Simulation summary

When Ti2HfGa5 in I4mm is calculated with r²SCAN, the density of states within about 0.2 eV of the Fermi energy is 0.510 states/eV per atom.
When the sodium lithium selenide NaLiSe in P4/nmm, No. 129 is calculated with LDA, the incompressibility is 35 GPa.
Measurements on PrCrO3 (Pnma) find a band gap of 3.2 eV (powder, diffuse reflectance). We ran SCAN+rVV10 on PrCrO3 in R-3c and found that its computed energy band gap is 0.00 eV.
When the zirconium titanium oxide Zr₃TiO in Pm-3m, No. 221 is calculated with HISS, the density of states within about 0.2 eV of the Fermi energy is 0.560 states/eV per atom, the G_VRH is 93.61 GPa, the Hill-averaged Young's modulus is 231.8 GPa, the elastic modulus C11 is 248.6 GPa, the elastic modulus C12 is 96.84 GPa and the elastic modulus C44 is 107.7 GPa.
Experiment gives unstrained SiO2 (P3121) a volume of 12.56 Å³/atom (diffraction). We ran r²SCAN on SiO₂ (silicon(IV) oxide) in C2, No. 5 (-0.8% biaxial strain in the (010) plane) and found that its volume per atom is 14.9 Å3/atom.
Experiment gives Rb2ZnF4 (I4/mmm) a = 4.104, c = 13.28 Å (K2NiF4 type). We ran r²SCAN on K2NiF4-type rubidium tetrafluorozincate and found that its theoretical density is 4.440 g/cm^3, its mean distance to the closest neighbouring atom is 2.260 Å, its unit cell dimension a is 4.133 Å, its unit-cell edge length c is 13.68 Å and its average Rb-site bond length (9 nearest neighbors) is 2.892 Å.
We ran PET-OMat-S (machine-learned potential) on ordered TaAs₀.₄P₀.₆ in P-6m2, No. 187 and found that its incompressibility is 186 GPa.
We ran HSE12 on Hg₃Cd₃Se₂Te₄ in Cm, No. 8 and found that its computed energy band gap is 0.90 eV.
When HfSiO₄ (hafnium(IV) silicate) in I4₁/amd, No. 141 (+1% biaxial strain in the (110) plane) is calculated with r²SCAN, the strain energy Es is 2.340 meV per atom and the average in-plane stress (tensile positive) is 3.455 GPa.
In the lab, HCoO2 (P63/mmc) shows a volume of 7.77 Å³/atom (diffraction). When HCoO₂ in P2₁, No. 4 is calculated with r²SCAN+rVV10, the volume per atom is 7.8 Å3/atom.
We ran PBEsol on the Ru-Al-Sn compound Ru₄AlSn₃ in Im-3m, No. 229 and found that its density of states within about 0.4 eV of the Fermi energy is 0.285 states/eV per atom, its G_VRH is 92.82 GPa, its Hill-averaged Young's modulus is 241.8 GPa, its maximum zone-centre vibrational frequency of the computational cell is 254.8 cm^-1, its energy of mixing ΔE_mix (reference states: RuAl and RuSn, both in space group Pm-3m) is -3.777 meV per atom and its polycrystalline Poisson's ratio ν (Hill average) is 0.302.
When AlGaB₃N₅ in R3m, No. 160 (+1.5% biaxial strain in the (0001) plane) is calculated with r²SCAN, the strain energy Es is 6.828 meV per atom and the average in-plane stress (tensile positive) is 9.020 GPa.
We ran r²SCAN0 on La₂S₂Te in Immm, No. 71 and found that its computed energy band gap is 3.67 eV.
When the Ta-Cu compound TaCu in Cmcm, No. 63 (on the lattice of TaIr) is calculated with LDA, the density of states within about 0.2 eV of the Fermi energy is 1.073 states/eV per atom and the Fermi velocity averaged over the Fermi surface is 2.438 10⁵ m/s.
We ran AM05 on the potassium silver zirconium selenide KAg₃ZrSe₄ in P-43m, No. 215 (+0.8% uniaxial strain along [110]) and found that its volume per atom is 29.5 Å3/atom.
When ordered In₀.₄Al₀.₆As₀.₆P₀.₄ in R3m, No. 160 (at 1.5 GPa) is calculated with HSE06, the computed energy band gap is 2.11 eV.
We ran PBEsol on the Cu-Ag compound Cu₂Ag₅ in C2/m, No. 12 and found that its θD from elastic constants is 241.0 K.
When the sodium magnesium rhodium hydride NaMgRhH₆ in F-43m, No. 216 is calculated with r²SCAN (remark: without LO-TO splitting), the maximum zone-center phonon frequency (no LO-TO splitting) is 2031 cm^-1.
When the Hf-Zr-Ga-Al compound HfZr₂Ga₃Al₆ in Fmmm, No. 69 is calculated with r²SCAN, the theoretical density is 5.854 g/cm^3, the mean distance to the closest neighbouring atom is 2.754 Å, the unit cell dimension a is 5.516 Å, the unit-cell edge length b is 9.091 Å, the unit-cell edge length c is 16.56 Å and the avg. distance from Hf to its 12 NNs is 2.914 Å.
We ran HSE06 on BiTaO4 in I41/a and found that its enthalpy of formation is -2.18 eV/atom.
In the lab, unstrained Bi2O3 (monoclinic, P21/c) shows a refractive index of 2.45 (at 589 nm, only one index listed). When α-bismuth trioxide (+1.6% biaxial strain in the (001) plane) is calculated with PBEsol, the frequency of the lowest Γ-point optical mode (negative values denote imaginary frequencies) is 40.33 cm^-1, the relative permittivity εr (electronic contribution, averaged over directions) is 6.730 and the long-wavelength refractive index n∞ averaged over polarisation directions is 2.594.
When FeBaAsO₆ in P312, No. 149 is calculated with r²SCAN+rVV10 (remark: not the ground state), the enthalpy of formation is -1.90 eV/atom.
We ran r²SCAN on the magnesium zinc tin oxide MgZn₂Sn₃O₆ in Fmm2, No. 42 and found that its conduction-band effective mass is 0.27 mₑ.
Measurements on ZrSiO4 (I41/a) find a volume of 9.81 Å³/atom (diffraction). We ran LAK on scheelite-type zirconium(IV) silicate and found that its volume per atom is 10.1 Å3/atom.
We ran PET-OMat-S (machine-learned potential) on the Ti-Hf compound TiHf₂ in Cmmm, No. 65 and found that its enthalpy of formation is 0.14 eV/atom.
We ran HSE06 on V₂HfCN₂ in I4mm, No. 107 and found that its computed energy band gap is 0.00 eV.
We ran mBEEF on the calcium cadmium aluminum oxide CaCdAl₈O₁₄ in C2, No. 5 and found that its enthalpy of formation is -3.21 eV/atom.
When Zr6AuSn in Pm-3 is calculated with HSE06, the density of states within about 0.2 eV of the Fermi energy is 0.504 states/eV per atom.
When the strontium tantalum nitride SrTaN₂ in R-3m, No. 166 is calculated with HISS, the density of states within about 0.2 eV of the Fermi energy is 0.268 states/eV per atom and the Fermi velocity averaged over the Fermi surface is 7.007 10⁵ m/s.
When the Ba-Au compound Ba₂Au₃ in R-3m, No. 166 is calculated with HSE06, the computed energy band gap is 0.00 eV.
When CsNbCl₆ (caesium hexachloroniobate(V)) in R-3, No. 148 (at 8 GPa) is calculated with PBEsol, the frequency of the lowest Γ-point optical mode (negative values denote imaginary frequencies) is 84.02 cm^-1, the relative permittivity εr (electronic contribution, averaged over directions) is 5.250, the long-wavelength refractive index n∞ averaged over polarisation directions is 2.291 and the optical birefringence (extraordinary minus ordinary) is -0.004.
When Zr2PdN in R-3m (on the lattice of Ti2PdN) is calculated with r²SCAN, the phonon resistivity ρph perpendicular to c at T = 300 K is 20.53 μΩ cm, the ρph(300 K) along c is 58.43 μΩ cm, the dimensionless electron–phonon coupling λel-ph is 0.535 and the mean free path of electrons at 300 K is 4.954 nm.